Calculated properties

r²SCAN gives SnHfO3 (space group R3m) a volume of 14.4 Å³ per atom.

PET-OMat-S (machine-learned potential) predicts that Zn3MoN4 (zinc molybdenum nitride) (space group Pmn21, #31) has a volume of 12.5 Å³ per atom. Experimentally, it has a volume of 12.33 Å³/atom (295 K, diffraction).

WC gives Al2AsInP2 (space group I-4m2, #119) (-4.5% (110) biaxial strain) a volume of 21.7 Å³ per atom.

rVV10 predicts that F6Ge4S (space group R3, #146) (pressurized to 6 GPa) (remark: doubtful: it relaxed to a cell whose proportions differ from the given one's by over 8%) has a volume of 14.8 Å³ per atom.

LDA gives CGe2Si4Sn (space group Pm, #6) (+1% (001) biaxial strain) a volume of 19.0 Å³ per atom.

LDA gives the Ti-Nb-V-W compound TiNbVW (space group F-43m, #216) (pressurized to 6 GPa) a volume of 14.6 Å³ per atom.

MS-PBEl predicts that L12 HfPt3 has a volume of 15.7 Å³ per atom. In experiments on HfPt3 (P63/mmc), the volume is 15.83 Å³/atom (diffraction).

HSEsol predicts that Mn2AlB2 MAB phase (space group Cmmm) (+2% biaxial strain in the (001) plane) has a volume of 8.9 Å³ per atom. Experiment gives unstrained Mn2AlB2 (Cmmm) a volume of 9.35 Å³/atom (diffraction).

vdW-DF-C09 predicts that OsBiSb (osmium bismuth antimonide) (space group Pmn21, #31) has a volume of 23.0 Å³ per atom.

r²SCAN gives PtPdIn (space group C2/m) a volume of 16.6 Å³ per atom.

WC predicts that the Nb-Ir compound Nb3Ir (space group Pm-3n, #223) has a volume of 16.7 Å³ per atom. Measurements on Nb3Ir (Pm-3n) find a volume of 16.92 Å³/atom (diffraction).

HSE06 gives Ta4Al (space group I4/m) a volume of 17.9 Å³ per atom.

r²SCAN predicts that InAlSb2 (space group R3m) (+1.5% biaxial strain in the (0001) plane) has a volume of 33.0 Å³ per atom.

MACE-MPA-0 (machine-learned potential) gives AsCa3InO3 (space group P63/mmc, #194) a volume of 22.9 Å³ per atom.

MACE-MPA-0 (machine-learned potential) predicts that TiCu2 (space group P6/mmm) has a volume of 13.6 Å³ per atom.

PBEsol+D3(BJ) gives zinc-blende MgSe (space group F-43m) a volume of 25.9 Å³ per atom.

r²SCAN gives ZrIrP (zirconium iridium phosphide) (space group F-43m, #216) a volume of 18.1 Å³ per atom.

r²SCAN predicts that orthorhombic Br3CsPb (uniaxially strained by -0.8% along [001]) has a volume of 38.4 Å³ per atom. In experiments on unstrained Br3CsPb (Pnma), the volume is 39.83 Å³/atom (diffraction).

r²SCAN predicts that the Pt-Sn compound PtSn2 (space group Pnnm, #58) has a volume of 23.3 Å³ per atom. In experiments on PtSn2 (Fm-3m), the volume is 22.19 Å³/atom (diffraction).

LDA predicts that BrCl3Cs2I2Sn (space group Fmm2, #42) has a volume of 33.2 Å³ per atom.

PBEsol gives Ba2RhVO6 (barium rhodium vanadium oxide) (space group Fm-3m, #225) a volume of 12.1 Å³ per atom.

vdW-DF predicts that InS3Sb (space group R3c, #161) has a volume of 26.9 Å³ per atom.

r²SCAN gives Li2Rb2SSe (space group P4mm, #99) a volume of 25.0 Å³ per atom.

HSE06 gives CaRu2C2 (calcium ruthenium carbide) (space group Fddd, #70) a volume of 13.3 Å³ per atom.